Calculated properties

HSEsol predicts that TiZrBa2O6 (space group Amm2) (under biaxial strain of +1% in the (100) plane) has a calculated smallest direct gap of 4.756 eV. PBE0 gives TaKS3 (space group R3m) (external pressure of 8 GPa) a calculated smallest direct gap of 2.615 eV. HSE06@PBE gives LaYAl2O6 (space group Imm2) (+1.8% shear strain between [001] and [100]) a calculated smallest direct gap of 6.124 eV. HSE06@PBE predicts that SiO2 (space group P6222) (-1.2% uniaxial strain along [1-100]) has a calculated smallest direct gap of 7.617 eV. Experiment gives unstrained SiO2 (P42/mnm) an optical gap of 8.75 eV (single crystal, 290 K, optical absorption threshold).